First-principles data

Calculations on Ag3 F22 W3 in P4/m, tetragonal with r²SCAN+U yield a volume of 18.9 Å3/atom. With r²SCAN+rVV10, we obtain for Br2 P1 Y2 in P-3m1, trigonal a volume of 27.0 Å3/atom. Calculations on As2 F7 Li1 in Imm2, orthorhombic with r²SCAN+rVV10 yield a volume of 13.6 Å3/atom. With r²SCAN, we obtain for B1 Co2 Cs1 O4 in P-62c, hexagonal a volume of 14.7 Å3/atom. With r²SCAN+rVV10, we obtain for ordered CsBa0.5Ca0.5Cl3 in Fm-3m, cubic a volume of 35.9 Å3/atom. Calculations on ordered Cs0.25K0.25Li0.5Br in I-4, tetragonal with r²SCAN yield a volume of 32.9 Å3/atom. Calculations on Mg1 O4 Sr1 Ti1 in C2/m, monoclinic with r²SCAN yield a volume of 12.1 Å3/atom. Calculations on monoclinic sodium nickel oxide with r²SCAN yield a volume of 9.8 Å3/atom. When it is measured, the volume is 9.98 Å³/atom (diffraction). With r²SCAN, we obtain for Co7 Ge6 Ti4 in Im-3m, cubic a volume of 12.9 Å3/atom. With GGA-PBE, we obtain for Li1 Sc1 Si1 in F-43m, cubic a volume of 20.5 Å3/atom. Calculations on ordered In0.5Al0.5P in P-4m2, tetragonal with r²SCANh yield a volume of 22.8 Å3/atom. With r²SCAN+D4, we obtain for Br6 Nb2 Se1 Te1 in P2, monoclinic a volume of 29.9 Å3/atom.